| Compound | Space group | System | Theory | Remark | Result | experimental value |
|---|---|---|---|---|---|---|
| Cs₂Ta₂TeSSe₄ | P1, #1 | - | DFT-HSE06 | - | formation energy -1.08 eV/atom | - |
| V3Al | P4/mmm | -2.4% biaxial strain in the (100) plane, other dimensions held | DFT-PBEsol | - | DOS near E_F (about ±0.2 eV) 0.725 states/eV per atom; average v_F 2.861 10⁵ m/s; elastic strain energy 19.34 meV/atom; avg. in-plane stress (+ = tension) -10.06 GPa | - |
| RuPb intermetallic | Pm3̄m, #221 | - | sX-LDA | - | calculated band-gap energy 0.00 eV | - |
| zinc niobium fluoride (ZnNbF₆) | P312, #149 | - | DFT-r2SCAN | without LO-TO splitting | highest-frequency Γ mode without LO–TO splitting 615 1/cm | - |
| RbK4AuP2 | R-3m | - | DFT-HSE06 | - | average volume per atom 31.1 Å³/atom | - |
| KCuGaBO₄ | I4̄, #82 | - | DFT-PBEsol | - | average volume per atom 10.6 Å³/atom | - |
| manganese nickel arsenide (Mn₃NiAs) | P4̄m2, #115 | with the lattice vectors of Mn₃PtAs | DFT-r2SCAN | - | DOS near E_F (about ±0.4 eV) 0.487 states/eV per atom; highest Γ-point phonon frequency of the simulation cell 272.6 1/cm; largest on-site spin moment 4.123 μ_B | - |
| cubic perovskite CsHgF₃ | Pm3̄m, #221 | -2.4% biaxial strain parallel to (111) | DFT-PBEsol | - | average volume per atom 18.9 Å³/atom | unstrained CsHgF3 (Pm-3m): volume = 19.09 Å³/atom (diffraction) |
| Ti₄Ta₄SiGe₃ | Amm2, #38 | +1.2% biaxial strain parallel to (100) | DFT-r2SCAN | - | DOS near E_F (about ±0.4 eV) 0.573 states/eV per atom; elastic strain energy 5.726 meV/atom; avg. in-plane stress (+ = tension) 4.439 GPa | - |
| WRuNi₂ intermetallic | I4/mmm, #139 | - | WC | - | average volume per atom 12.5 Å³/atom | - |
| cesium mercury lead chloride (Cs₂HgPbCl₆) | Fm3̄m, #225 | - | DFT-r2SCAN | - | calculated band-gap energy 1.61 eV | - |
| BaMgAg | P4/nmm | - | WC | - | average volume per atom 29.5 Å³/atom | - |
| kesterite copper magnesium tin sulfide | - | - | DFT-r2SCAN | - | average volume per atom 20.6 Å³/atom | - |
| Sc₂SiAl | Pmma, #51 | with the lattice vectors of Sc₂GaAl | AM05 | - | calculated band-gap energy 0.00 eV | - |
| Ca₂CdTe₂S | Immm, #71 | - | DFT-PBEsol | - | harmonic average of the effective mass of holes over crystal directions 0.456 mₑ; isotropic shear modulus μ (Hill approximation) 24.81 GPa; VRH-averaged elastic modulus E 63.38 GPa; polycrystalline Poisson's ratio ν (Hill average) 0.277; polycrystalline longitudinal sound velocity 4.072 km s⁻¹ | - |
| Cd2ScZn | F-43m | - | DFT (LDA) | - | formation energy -0.27 eV/atom | - |